DFT results

When unstrained CaBr2 (Pnnm) is measured, the volume is 32.74 Å³/atom (diffraction).
Q: What does MACE-MPA-0 (machine-learned potential) give for rutile-type CaBr2 in P42/mnm (+1% uniaxial strain along [110])?
A: The volume per atom is 35 A^3/atom.

Q: What does rigid-ion Morse (force field) give for SrGe2O5 in P-1 (remark: doubtful)?
A: The volume per atom is 12 A^3/atom.

Q: What does PBE give for Cr2Ni6As3 in Pmmn?
A: The volume per atom is 13 A^3/atom.

Task: estimate the PBEsol result for LuAgSe2 in P212121 (uniaxial [100] strain of +2.4%).
Answer: volume per atom 23 A^3/atom

Task: estimate the PET-OMAD-S (machine-learned potential) result for SnGe2Si2 in R3m (under biaxial strain of -2.4% in the (0001) plane).
Answer: volume per atom 23 A^3/atom

Q: What does LDA give for In3GaAs2Sb2 in Cm?
A: The volume per atom is 29 A^3/atom.

Q: What does PBE give for MnFeC2O6 in R-3 (under biaxial strain of +1.5% in the (0001) plane)?
A: The volume per atom is 10 A^3/atom.

Q: What does PET-OMat-S (machine-learned potential) give for Ru2Si in P63/mmc?
A: The volume per atom is 13 A^3/atom.

Q: What does SevenNet-0 (machine-learned potential) give for Na2KVF6 in Fm-3m?
A: The volume per atom is 17 A^3/atom.

Task: estimate the PBEsol result for In4As3Sb in Amm2 (under biaxial strain of -4.5% in the (001) plane).
Answer: volume per atom 29 A^3/atom

Task: estimate the PBEsol result for LiGa3 in Pm-3m.
Answer: volume per atom 16 A^3/atom

Q: What does Stillinger-Weber (force field) give for Cd5Zn3Te8 in Cm?
A: The volume per atom is 32 A^3/atom.

Measurements on La2O2S (P-3m1) find a volume of 19.70 Å³/atom (diffraction).
Q: What does LDA give for hexagonal La2O2S?
A: The volume per atom is 19 A^3/atom.

Task: estimate the GFN1-xTB (tight binding) result for ZrSe2 in Fm-3m.
Answer: volume per atom 23 A^3/atom

Measurements on Ir (Fm-3m) find a volume of 14.15 Å³/atom (diffraction).
Task: estimate the LDA result for fcc Ir.
Answer: volume per atom 14 A^3/atom

When unstrained Sn (I41/amd) is measured, the volume is 27.06 Å³/atom (298 K, diffraction).
Task: estimate the PET-MAD-S 1.6 (machine-learned potential) result for Sn in P63/mmc (under biaxial strain of -0.8% in the (11-20) plane).
Answer: volume per atom 35 A^3/atom

Q: What does LDA give for Hg6S2Se3Te in P3m1 (under biaxial strain of -1% in the (0001) plane)?
A: The volume per atom is 27 A^3/atom.

Experiment gives CuGaS2 (I-42d) a volume of 18.75 Å³/atom (diffraction).
Task: estimate the r²SCAN result for CuGaS2 in R-3m.
Answer: volume per atom 16 A^3/atom

Task: estimate the Stillinger-Weber (force field) result for Zn2SSe in Cm.
Answer: volume per atom 21 A^3/atom

Task: estimate the PET-OMat-S (machine-learned potential) result for Ag3Cu3Sn2 in R-3m.
Answer: volume per atom 17 A^3/atom

Q: What does PET-OMat-S (machine-learned potential) give for BePr3PS4 in P-43m?
A: The volume per atom is 25 A^3/atom.

Task: estimate the PBEsol result for Ge2SnSe2Te in Imm2.
Answer: volume per atom 25 A^3/atom

Q: What does PBE give for AuAg3In3Ga in Amm2 (under biaxial strain of -2% in the (010) plane)?
A: The volume per atom is 20 A^3/atom.

Q: What does PBEsol give for Li2AgSbBr6 in Fm-3m?
A: The volume per atom is 33 A^3/atom.

Q: What does PET-MAD-S 1.6 (machine-learned potential) give for Cs2IBr in P4/mmm?
A: The volume per atom is 45 A^3/atom.

Task: estimate the PBEsol result for RuFe2Co in P4/mmm.
Answer: volume per atom 12 A^3/atom

Task: estimate the PBEsol result for SbNiO3 in R3c (remark: not the ground state).
Answer: volume per atom 11 A^3/atom

Q: What does PBE+U give for LiNiF3 in R-3?
A: The volume per atom is 11 A^3/atom.

Q: What does PBE+D3(BJ) give for NbWMo2S8 in Pmm2 (uniaxial [100] strain of -2%)?
A: The volume per atom is 17 A^3/atom.

Task: estimate the PET-OMat-S (machine-learned potential) result for ZrTaSi4 in F222.
Answer: volume per atom 16 A^3/atom

Experimentally, LuCu2In (Fm-3m) has a volume of 17.24 Å³/atom (diffraction).
Q: What does PET-OMAD-S (machine-learned potential) give for Heusler LuCu2In?
A: The volume per atom is 17 A^3/atom.

Task: estimate the CHGNet 0.3.0 (machine-learned potential) result for pseudocubic CdIn2Se4 (uniaxial [100] strain of -1.2%).
Answer: volume per atom 31 A^3/atom